First-principles data

| Crystal | Space group | System | Method | Remark | Result | lab value |
|---|---|---|---|---|---|---|
| CaBa2SeO6 | Fm-3m, no. 225 | - | AM05 | - | calculated minimum vertical band gap 1.748 eV | - |
| ordered Al0.5In0.5P0.25As0.25Sb0.5 | Fmm2, no. 42 | - | B1WC | - | calculated energy band gap 1.01 eV | - |
| ZnSr2BaSi2O8 | P-3m1, no. 164 | under biaxial strain of -0.75% in the (11-20) plane | DFT (r2SCAN) | - | strain along the (11-20) plane normal 0.579 % | - |
| ordered InP0.5Sb0.5 | R3m, no. 160 | - | PET-MAD-S 1.6 (machine-learned potential) | - | elastic tensor component C44 21.46 GPa; νH 0.301; empirical-model Hv 3.597 GPa; longitudinal acoustic velocity (polycrystalline average) 3.980 km/s; S-wave velocity of the polycrystalline material 2.125 km/s; elastic Debye temperature θD 227.2 K | - |
| Zn2MgCl6 | C2/m, no. 12 | - | r2SCAN+D3(BJ) | - | volume per atom 21.4 A^3/atom | - |
| SrHfO3 | R-3 | - | DFT (PBEsol) | - | calculated minimum vertical band gap 4.628 eV | SrHfO3 (Pnma): band gap = 6.1 eV (film, spectroscopic ellipsometry) |
| RuLiSb2O6 | R3, no. 146 | - | DFT (LDA) | doubtful: it relaxed to a cell whose proportions differ from the given one's by over 8% | volume per atom 11.7 A^3/atom | - |
| AgVO3 | R-3c | - | DFT (r2SCAN) | - | volume per atom 10.6 A^3/atom | AgVO3 (C2/c): volume = 14.08 Å³/atom (diffraction) |
| AlNi6Hf | P-6m2, no. 187 | - | DFT (PBEsol) | - | elastic tensor component C44 60.66 GPa; νH 0.339; longitudinal acoustic velocity (polycrystalline average) 5.480 km/s; S-wave velocity of the polycrystalline material 2.703 km/s; elastic Debye temperature θD 397.4 K | - |
| Bi7AlGa6 | R3m, no. 160 | - | DFT (LDA) | - | DOS near EF (about ±0.4 eV) 0.096 states/eV per atom | - |
| defect chalcopyrite cadmium gallium sulfide | I-4, no. 82 | - | DFT (LDA) | - | volume per atom 21.2 A^3/atom | volume = 22.37 Å³/atom (diffraction) |
| NbV3 | P4/mmm, no. 123 | same cell size and shape as V3W | DFT (r2SCAN) | - | DOS near EF (about ±0.2 eV) 1.638 states/eV per atom; average vF 3.670 10⁵ m/s; isotropically averaged Drude plasma energy 7.677 eV; bare in-plane plasma frequency ωp,ab 7.612 eV; Drude ħω_p (c-axis component) 7.806 eV; product of resistivity and electron mean free path, averaged over directions 3.907 10⁻¹⁶ Ω m² | - |